lead sulphide (PbS), 2D sheet; GGA-PBEsol; average nearest-neighbor distance ⟨d$_{NN}$⟩: 2.662 Å; distance between the outermost atomic planes: 2.804 Å; a-axis lattice constant: 4.167 Å; ⟨d⟩ from the Pb site to its 3 NNs: 2.854 Å
In2SbBi [P4mm]; PBE+D3(BJ); average DOS within approximately ±0.2 eV of the Fermi level: 0.275 states/eV per atom; average band velocity magnitude at E$_{F}$: 6.512 10⁵ m/s
KLaHf$_{2}$O$_{6}$ [Amm2]; SevenNet-l3i5 (machine-learned potential); lowest zone-center optical phonon frequency (negative if imaginary): -27.97 cm⁻¹
Hf$_{2}$Ge [I4/mcm], -1.5% biaxial strain parallel to (100); GGA-PBEsol; average DOS within approximately ±0.2 eV of the Fermi level: 0.369 states/eV per atom; strain-induced change in total energy: 8.349 meV atom⁻¹; half-trace of the in-plane stress tensor (compression negative): -4.742 GPa
CsYNi$_{4}$As$_{4}$ [C2/m]; MACE-MPA-0 (machine-learned potential); Hill-averaged shear modulus G$_{H}$: 21.86 GPa; VRH-averaged elastic modulus E: 56.24 GPa; isotropic Poisson ratio (VRH): 0.286; polycrystalline P-wave velocity: 3.499 km s⁻¹; S-wave velocity of the polycrystalline material: 1.915 km s⁻¹; θ$_{D}$^el: 230.2 K
ZrNb$_{2}$PdSi$_{4}$ [Pm]; PET-OMAD-S (machine-learned potential); incompressibility: 161 GPa
akimotoite (MgSiO3) [R-3], +2% uniaxial strain along [0001]; r²SCAN+rVV10 (remark: without LO-TO splitting); highest optical phonon frequency at Γ: 787 cm⁻¹; vs observed: unstrained MgSiO3 (R-3): highest zone-centre phonon = 802 cm⁻¹ (powder, 293 K, Raman spectroscopy)
SrGeCrNbO$_{6}$ [F-43m]; PBE+U; net magnetization: 0.30 μB per atom
ordered Mg$_{0.75}$Hg$_{0.25}$O [Cmmm], -2.25% biaxial (100) strain at constant perpendicular cell length; GGA-PBE (remark: without LO-TO splitting); highest optical phonon frequency at Γ: 584 cm⁻¹
ordered HgSe$_{0.2}$Te$_{0.8}$ [R3m]; LDA; heat of formation: -0.11 eV per atom
zinc-blende tantalum(IV) carbide, +6.75% shear deformation between [001] and [110]; r²SCAN; lowest zone-center optical phonon frequency (negative if imaginary): 617.6 cm⁻¹
ZrPtS$_{2}$Se$_{2}$, 2D sheet; LDA (remark: doubtful); ionization energy: 5.53 eV
Bi$_{4}$Te$_{2}$Se [R-3m]; GFN1-xTB (tight binding) (remark: without LO-TO splitting); highest optical phonon frequency at Γ: 186 cm⁻¹
Ti$_{2}$Co$_{2}$Cd [P4/mbm]; GGA-PBE; net magnetization: 0.00 μB per atom
wurtzite zinc(II) sulfide [P6$_{3}$mc], -1.2% strain applied along the [11-20] axis; HSE06@PBE; calculated lowest direct band-gap energy E$_{dir}$: 3.428 eV; vs observed: unstrained ZnS (2H, P63mc): band gap = 3.91 eV (2 K, gap at Gamma)
ZrSeTe [P-6m2], +1% uniaxial strain along [11-20]; PBE+D3(BJ); a-axis lattice constant: 3.727 Å; cell length c: 13.18 Å; density ρ: 6.173 g/cm3; average nearest-neighbor distance ⟨d$_{NN}$⟩: 2.797 Å; shortest bond length from Se to its first coordination sphere: 2.719 Å; longest Se–neighbour distance in the first coordination sphere: 2.731 Å
Ge5Si3 [P3m1]; PBEsol0; calculated lowest direct band-gap energy E$_{dir}$: 1.613 eV
trigonal Hg3SSeTe [#156], +1.6% biaxial strain in the (0001) plane; GGA-PBE; strain-induced change in total energy: 3.469 meV atom⁻¹; half-trace of the in-plane stress tensor (compression negative): 1.103 GPa
CaFe2S4 [I41/amd], at 3 GPa; GGA-PBE; highest spin magnetic moment among all atomic sites: 1.159 μ_B
In3AlGa2As6 [P31m]; PET-OMat-S (machine-learned potential) (remark: without LO-TO splitting); highest optical phonon frequency at Γ: 316 cm⁻¹
Co$_{2}$ZrSi$_{2}$ [I4/mmm], -1.5% strain applied along the [001] axis; PET-OMAD-S (machine-learned potential); strain-induced change in total energy: 2.385 meV atom⁻¹; uniaxial stress σ (positive in tension): -3.930 GPa
Cs2CuF6 [Fm-3m], -1.5% biaxial strain in the (001) plane; PET-OMat-S (machine-learned potential); strain-induced change in total energy: -0.256 meV atom⁻¹; half-trace of the in-plane stress tensor (compression negative): -0.025 GPa
SrAu2O4 [I41/a]; PW91; heat of formation: -1.20 eV per atom
In$_{2}$GaP$_{3}$ [Cm], ordered Cm structure; LDA; CBM effective mass: 0.07 m_e
MnFePt [Fmm2], -1.5% strain applied along the [001] axis; GGA-PBE; net magnetization: 0.00 μB per atom
body-centered tetragonal indium metal, 2 GPa; GGA-PBE; volume per atom: 26.1 Å3/atom; vs observed: In (I4/mmm) at ambient pressure: volume = 25.49 Å³/atom (diffraction)
ZrSi$_{3}$Ge$_{4}$ [P3m1]; GGA-PBEsol; volume per atom: 23.0 Å3/atom
W4SeS7 [R3m]; PBE+D3(BJ); calculated lowest direct band-gap energy E$_{dir}$: 1.604 eV
Si$_{2}$GeO$_{6}$ [C222], -2% biaxial strain parallel to (001); GGA-PBE; calculated energy gap: 4.47 eV
CuIn$_{4}$AuSn$_{4}$ [C2], +0.75% biaxial strain parallel to (001); SCAN (remark: doubtful: the k-mesh, or the interpolation on it, may be too coarse); average DOS within approximately ±0.2 eV of the Fermi level: 0.355 states/eV per atom
SbGaS$_{2}$Te [Imm2]; r²SCAN; a-axis lattice constant: 7.264 Å; length of lattice vector b: 8.891 Å; cell length c: 9.607 Å; density ρ: 4.102 g/cm3; average nearest-neighbor distance ⟨d$_{NN}$⟩: 2.441 Å
Sn$_{2}$ZnS$_{2}$Se [Imm2]; GGA-PBEsol; volume per atom: 26.2 Å3/atom